DFT results

formula, symmetry, system, functional, remark, result, lab value
SnBe2GeP4, "I-4, #82", -, DD-RSH-CAM with spin-orbit coupling, -, offset of the lowest direct gap above the band gap calculated with DD-RSH-CAM 0.16 eV, -
LiNO2·H2O, P21/c, -, r2SCAN+D4, -, K0 24 GPa, -
Nb2Sr3O7, "I4/mmm, #139", -, DFT (r2SCAN), -, rigidity modulus 78 GPa; Young's modulus 200 GPa, -
Co8Mn, "I4/mmm, #139", -, DFT (r2SCAN), -, net spin moment 2.00 μ_B/atom, -
B2 AuMg, "Pm-3m, #221", -, r2SCAN with the RPA's correction, -, RPA-corrected mean E_vac for a set of vacancies 0.91 eV, -
wittichenite-type Cu3SbS3, -, -, r2SCAN+rVV10, -, net spin moment 0.00 μ_B/atom, -
A15 V3As, Pm-3n, -, DFT (PBEsol), -, rigidity modulus 120 GPa; Young's modulus 303 GPa, -
G-lanthanum disilicate, "P2_1/c, #14", -, hybrid DFT (HSE06), -, ΔEf -3.36 eV atom⁻¹, -
ordered Zr0.9375Ti0.0625O2, "P1, #1", -, DFT (r2SCAN), -, crystal density 5.70 g/cm^3; formation energy with respect to competing phases 10 meV/atom; atomization energy per atom 7.48 eV atom⁻¹, -
(0001) Re2Hf surface, "P6_3/mmc, #194", -, DFT (r2SCAN), -, E_vac − EF 3.19 eV, -
TmCrO3, Pnma, -, r2SCAN+U, -, ΔEf -3.29 eV atom⁻¹, -
Pb4Sb2Te7, R-3m, -, r2SCAN+rVV10, -, ΔEf -0.34 eV atom⁻¹, -
(110) Rh3HfB surface, "Pm-3m, #221", -, DFT (PBEsol), -, surface energy 2.53 J/m^2, -
SrGe2, P-3m1, -, r2SCAN+rVV10, -, ΔEf -0.59 eV atom⁻¹, -
BaMnRuP2, P4/nmm, -, DFT (r2SCAN), -, ΔEf -1.06 eV atom⁻¹, -
VHfGe, "P4/nmm, #129", -, DFT (PBEsol), -, cell volume per atom 16.1 A^3/atom, -
ThY3As4, "Cmmm, #65", -, r2SCAN+rVV10, -, elastic bulk modulus 90 GPa; rigidity modulus 59 GPa; Young's modulus 144 GPa, -
(110) ordered Mg0.5Hg0.5Te surface, "I-42d, #122", -, "HSE06, as a correction to r2SCAN+rVV10", -, HSE06-calculated ionization energy (IE) 5.82 eV; HSE06 electron affinity of the most stable surface 4.18 eV, -
LiCo2Ni5, P4/mmm, -, DFT (r2SCAN), -, rigidity modulus 86 GPa; Young's modulus 222 GPa, -
Sn2Zn2As3P, "C2, #5", -, DFT (r2SCAN), -, ΔEf -0.26 eV atom⁻¹, -
Ir5NiMg2B2, "P4/mbm, #127", -, DFT (r2SCAN), -, cell volume per atom 12.6 A^3/atom, -
WNbSi, "Pnma, #62", -, DFT (r2SCAN), -, ΔEf -0.44 eV atom⁻¹, -
NiLaAsH, "P4/nmm, #129", -, DFT (r2SCAN), -, rigidity modulus 45 GPa; Young's modulus 115 GPa, -
magnesium antimonate (MgSb2O6), "P-31m, #162", -, r2SCAN+rVV10, -, calculated electronic band gap 3.10 eV, "MgSb2O6 (P42/mnm): optical gap 4.05 eV (the middle of three measurements from 3.86 to 4.3 eV, at an unstated temperature)"
NiErSi, "Pnma, #62", -, DFT (r2SCAN), -, ΔEf -0.88 eV atom⁻¹, -
HgZn2Se3, Cc, -, hybrid DFT (HSE06), -, calculated electronic band gap 1.43 eV, -
Nb3WP6O24, "R3, #146", -, r2SCAN+rVV10, -, cell volume per atom 14.2 A^3/atom, -
Ga4Sr3O9, "P-1, #2", -, DFT (r2SCAN), -, rigidity modulus 32 GPa; Young's modulus 84 GPa, -
Al12Ca, "I4/mmm, #139", -, DFT (r2SCAN), -, K0 78 GPa, -
Zr4Sc5N10, "C2/m, #12", -, "r2SCAN, harmonic", -, "minimum optical phonon frequency at q = 0 (r2SCAN, imaginary given as negative) 94 cm⁻¹; highest Γ-point phonon frequency without LO-TO splitting (r2SCAN) 621 cm⁻¹; minimum r2SCAN phonon frequency at cell-doubling zone-boundary points (negative if imaginary) 72 cm⁻¹; wavenumber of the largest imaginary mode at the r²SCAN level (written as negative, 0 if absent) 0 cm⁻¹; maximum phonon energy ħω_max (r²SCAN) 678 cm⁻¹; ⟨ωph⟩ (r2SCAN) 369 cm⁻¹", -
V5SiC2, I4/mcm, interstitial B, DFT (r2SCAN), -, B-induced change in net cell magnetic moment (one atom added) 0.00 Bohr magnetons, -
BiAg7K24F48, "P-1, #2", -, DFT (r2SCAN), the magnetic order is undecided, net spin moment 0.07 μ_B/atom, -